DFT results

With LDA+U, we obtain for SrMgTi$_2$O$_6$ (strontium magnesium titanium oxide) (No. 225) a polycrystalline shear modulus in the Voigt-Reuss-Hill approximation of 111.2 GPa, an aggregate Young's modulus Y (VRH) of 281.7 GPa, a highest Γ-point phonon frequency of the simulation cell of 906.9 cm-1, a Poisson's ratio ν$_H$ in the Hill approximation of 0.266, a polycrystalline longitudinal sound velocity of 8.803 km s⁻¹ and a polycrystalline transverse sound velocity of 4.967 km s⁻¹.
With r²SCAN, we obtain for TiWCAs (P63mc) a cell volume per atom of 13.2 Å^3/atom.
Calculations on Y6AlGaN2 (Fm-3m) with r²SCAN (remark: without LO-TO splitting) yield a maximum zone-center phonon frequency (no LO-TO splitting) of 441 cm-1.
Calculations on Sr$_2$OsH$_6$ (strontium osmium hydride) (No. 225) with PET-OMat-S+D3(BJ) (machine-learned potential) yield a cell volume per atom of 12.0 Å^3/atom.
With LDA, we obtain for Al2AsSb (P3m1) (-3.6% biaxial strain in the (10-10) plane) a strain-induced change in total energy of 28.14 meV atom⁻¹ and an avg. in-plane stress (+ = tension) of -5.080 GPa.
Calculations on the Mo-Rh-Al compound MoRh$_2$Al$_3$ (No. 123) with HSE06 yield a mean density of states in a window of roughly ±0.2 eV centred on E$_F$ of 0.390 states/eV per atom.
With LAK, we obtain for Cu2Ta3 (P-3m1) a mean density of states in a window of roughly ±0.2 eV centred on E$_F$ of 0.666 states/eV per atom.
Calculations on Cs$_2$Ti$_2$O$_5$ (cesium titanium oxide) (No. 12) with PBEsol (remark: doubtful) yield a CBM effective mass of 3.10 m0.
Calculations on Li$_2$CaSi (lithium calcium silicide) (No. 216) with PBEsol (remark: doubtful) yield an average high-frequency dielectric constant of 15.02 and a direction-averaged n(0) of 3.875.
With r²SCAN, we obtain for Y$_2$AlGaN$_4$ (yttrium aluminum gallium nitride) (No. 12) a static k value of 40.3.
With HSE12s, we obtain for CuNiP (copper nickel phosphide) (No. 216) a mean density of states in a window of roughly ±0.2 eV centred on E$_F$ of 0.400 states/eV per atom and a Fermi velocity averaged over the Fermi surface of 9.368 10⁵ m/s.
With PBEsol, we obtain for Sc$_2$Ge$_2$S$_7$ (No. 12) an E$_f$ of -0.91 eV atom⁻¹.
With r²SCAN, we obtain for KNa$_2$Au$_3$C$_6$ (potassium sodium gold carbide) (No. 12) a mean interatomic distance between sodium and its 8 nearest neighbouring atoms of 2.815 angstrom and a mean interatomic distance between potassium and its 8 nearest neighbouring atoms of 2.927 angstrom.
Calculations on ordered Sn$_{0.25}$Ge$_{0.75}$ (No. 160) with r²SCAN (remark: without LO-TO splitting) yield a maximum zone-center phonon frequency (no LO-TO splitting) of 278 cm-1.
Calculations on Cd$_7$Se$_6$Te (No. 160) with TASK yield a CBM effective mass of 0.14 m0.
With SevenNet-0 (machine-learned potential), we obtain for CuCd$_2$InSe$_4$ (copper cadmium indium selenide) (No. 8) (biaxially strained by +2% in the (010) plane) a lowest optical-branch frequency at the BZ center (negative for an imaginary mode) of 34.92 cm-1.
With MS-PBEl, we obtain for Ca2AlBiO6 (R3) a cell volume per atom of 13.2 Å^3/atom.
With PET-OMAD-S (machine-learned potential), we obtain for Zr$_6$C$_3$N$_2$ (No. 12) a lowest optical-branch frequency at the BZ center (negative for an imaginary mode) of 173.8 cm-1.
Calculations on the Sc-Co-Pt compound Sc$_2$Co$_3$Pt (No. 166) with LAK yield a mean density of states in a window of roughly ±0.2 eV centred on E$_F$ of 0.452 states/eV per atom, a spin polarization near the Fermi level of -25.70 % and a largest local spin magnetic moment μ$_{spin}$ of 1.745 Bohr magnetons.
With r²SCAN+D4, we obtain for In2Ga2STe3 (P3m1) a CBM effective mass of 0.13 m0.
As measured, FeSn2 (I4/mcm) has a volume of 18.92 Å³/atom (295 K, diffraction). With PBEsol, we obtain for the Fe-Sn compound FeSn$_2$ (No. 69) a cell volume per atom of 18.1 Å^3/atom.
With PBEsol, we obtain for the Lu-In compound Lu$_5$In (No. 123) an E$_f$ of -0.15 eV atom⁻¹.
With PBEsol, we obtain for the Nb-Zn-Ga compound NbZn$_2$Ga (No. 123) (uniaxially strained by -2.25% along [100]) (remark: without LO-TO splitting) a maximum zone-center phonon frequency (no LO-TO splitting) of 263 cm-1.
Calculations on the Sc-Zr-Au compound Sc$_2$Zr$_2$Au (No. 139) with revTPSS yield a mean density of states in a window of roughly ±0.2 eV centred on E$_F$ of 1.234 states/eV per atom.
Calculations on the Cu-Mo compound CuMo$_5$ (No. 65) (in the TiMo$_5$ lattice) with HSE06 yield a mean density of states in a window of roughly ±0.2 eV centred on E$_F$ of 0.687 states/eV per atom.
With r²SCAN+D3(BJ)-ATM, we obtain for MgCdSi$_2$P$_4$ (No. 82) a CBM effective mass of 0.39 m0.
With PBEsol, we obtain for ZrSn2SSe5 (P3m1) a theoretical lowest direct bandgap of 0.864 eV.
With PBEsol, we obtain for PbLaAgSeTe$_2$ (No. 63) a CBM effective mass of 0.23 m0.
With r²SCAN+D3(BJ)-ATM, we obtain for Mg$_2$SiO$_4$ (No. 164) (biaxially strained by +3% in the (0001) plane) a strain-induced change in total energy of 13.51 meV atom⁻¹ and an avg. in-plane stress (+ = tension) of 6.590 GPa.
Calculations on the Zr-Pd-Al compound ZrPd$_2$Al (No. 225) (in the ZrPd$_2$In lattice) with PET-OMat-S (machine-learned potential) (remark: without LO-TO splitting) yield a maximum zone-center phonon frequency (no LO-TO splitting) of 191 cm-1.
Calculations on Y2LuAlO6 (R-3) with PET-OMat-S (machine-learned potential) (remark: without LO-TO splitting) yield a maximum zone-center phonon frequency (no LO-TO splitting) of 662 cm-1.
Calculations on CaCu2SiSe4 (I-42m) (on the lattice of CaCu2SiS4) with GW (G0W0 from HSE06) (remark: doubtful: the k-mesh, or the interpolation on it, may be too coarse) yield a theoretical VBM–CBM gap of 2.18 eV.